Computed values

Crystal, Space group, System, experiment, Functional, Remark, Result
Fr2NbSeCl5, I4mm, -, -, r2SCANh, -, calculated Eg (direct) 2.684 eV
ScAuZnIn, F-43m, -, -, DFT (r2SCAN), -, density of states within about 0.2 eV of the Fermi energy 0.302 states/eV per atom; average Fermi velocity 8.420 10⁵ m/s; ħω_p (directional average) 5.614 eV; mean ρ0 × λ over crystal directions 14.07 10⁻¹⁶ Ω m²
Mg2CdZn2Te5, I-4m2, -, -, HSEsol, -, calculated E_gap 2.27 eV
CaO2, Cmcm, -, -, WC, -, calculated E_gap 2.49 eV
Sc3NiAl3Si2 (scandium nickel aluminum silicide), P-62m, -, -, MACE-MPA-0 (machine-learned potential), -, bulk modulus K 102 GPa
LaPtBiO6 (lanthanum platinum bismuth oxide), P312, -, -, DFT (r2SCAN), doubtful, direction-averaged hole mass mh (harmonic mean) 2.016 m_e
SrMg2SbBi, P3m1, on the lattice of BaMg2SbBi, -, DD-RSH-CAM, -, calculated E_gap 1.27 eV
ScAlN2, P4/mmm, at 1.5 GPa, -, hybrid DFT (HSE06), -, atomic volume 9.9 Å3/atom
TiAg2Sb (titanium silver antimonide), P4/mmm, on the lattice of TiCu2Sb, -, DFT (r2SCAN), -, ρph(300 K) in the ab plane 9.360 μΩ-cm; 300 K lattice-scattering resistivity along c 14.82 μΩ-cm; dimensionless electron–phonon coupling λel-ph 0.148; mean free path le of conduction electrons at 300 K 14.02 nm
Pb5SiC2, R3m, -, -, DFT (r2SCAN), -, crystal density 8.790 g/cc; nearest-neighbor distance averaged over all atoms 2.443 Å; a 3.735 Å; lattice parameter c 51.05 Å; average Pb-site bond length (first coordination sphere) 2.713 Å
La2AgCu intermetallic, Amm2, -, -, DFT-PBEsol, -, lowest ω_opt(Γ) (< 0 if imaginary) 68.74 cm-1; dimensionless electron–phonon coupling λel-ph 0.650; mean free path le of conduction electrons at 300 K 2.813 nm
AgPO3, C2/m, -, -, DFT (r2SCAN), -, direction-averaged hole mass mh (harmonic mean) 1.142 m_e
La6Te4SO, C2/m, at 4 GPa, -, hybrid DFT (HSE06), -, density of states within about 0.4 eV of the Fermi energy 0.423 states/eV per atom
Mg2STe, P3m1, at 4 GPa, -, DFT (LDA), -, atomic volume 25.1 Å3/atom
Cd2HgZnS4, P3m1, -, -, AM05, -, lowest ω_opt(Γ) (< 0 if imaginary) 27.08 cm-1
BaMnNiSb2 (barium manganese nickel antimonide), F222, -, -, hybrid DFT (HSE06), doubtful: it relaxed to a cell whose proportions differ from the given one's by over 8%, calculated E_gap 0.00 eV
MgO (magnesium oxide), I4/m, -, "MgO (periclase, Fm-3m): density 3.58 g/cm³ (298 K)", DFT (r2SCAN), -, crystal density 2.381 g/cc; nearest-neighbor distance averaged over all atoms 1.927 Å; a 8.097 Å; lattice parameter c 3.430 Å; average distance from the Mg site to its 4 nearest neighbors 1.975 Å
Li4Mg3ZnAs4 (lithium magnesium zinc arsenide), P-43m, -, -, DFT (r2SCAN), -, atomic volume 18.9 Å3/atom
AlPO4, Cmcm, -, "AlPO4 (P3221): volume 12.88 Å³/atom (298 K, diffraction)", DFT (r2SCAN), -, atomic volume 9.7 Å3/atom
PdCu2 intermetallic, P-3m1, -, -, DFT-PBEsol, without LO-TO splitting, highest-frequency Γ mode without LO–TO splitting 246 cm-1
VW2MoSi8 (vanadium tungsten molybdenum silicide), Pmmm, -, -, DFT (LDA), doubtful: it includes the strain energy of another functional's geometry, formation enthalpy -0.48 eV per atom
Al4Se3SCl4, P1, -, -, HSE06+D3, -, mean Se–neighbor distance (3 nearest neighbors) 2.426 Å
LaYGaGe (lanthanum yttrium gallium germanide), C2, -, -, HSEsol+SOC, -, density of states within about 0.4 eV of the Fermi energy 0.560 states/eV per atom
Cs4K2Rb2Se3S, Fmm2, -, -, HISS, -, calculated E_gap 3.00 eV